Formula	Space group	Case	expt.	Theory	Result
TaNbRu2	P4/mmm	-	-	PBE+SOC	N(E) within ~0.2 eV of EF 0.856 states/eV per atom; mean Fermi speed 4.042 10⁵ m/s
lithium bromide	Fm-3m, No. 225	lattice fixed to that of LiCl	unstrained LiBr (NaCl structure, Fm-3m): band gap 7.95 eV	GW (G₀W₀@PBEsol)	calculated direct gap Eg,dir 8.220 eV
FeSi-type ruthenium monosilicide	P2_13, No. 198	-	-	DFT (LDA)	mean atomic volume 13 Å3/atom
wurtzite cadmium selenide	-	biaxial ε∥ = -1%, (0001) plane	unstrained CdSe (P63mc): hole mass 0.6 m_e (density-of-states)	DFT-PBEsol	harmonic average of the effective mass of holes over crystal directions 0.152 m₀; E(ε) − E(0) 1.574 meV/atom; average in-plane normal stress (+ tensile, − compressive) -0.844 GPa
wurtzite ZnS	P63mc	-	band gap 3.91 eV (2H, 2 K, gap at Gamma)	DFT (LDA)	calculated direct gap Eg,dir 2.228 eV
B2NP	P3m1, No. 156	biaxial ε∥ = -0.75%, (0001) plane	-	DFT-PBE	E(ε) − E(0) 1.951 meV/atom; average in-plane normal stress (+ tensile, − compressive) -4.123 GPa
Heusler TiPd2Sn	Fm-3m	-	-	DFT-r2SCAN	enthalpy of formation -0.6 eV atom⁻¹
B11 ZrAg	-	-	volume 19.85 Å³/atom (diffraction)	DFT-PBEsol	mean atomic volume 19 Å3/atom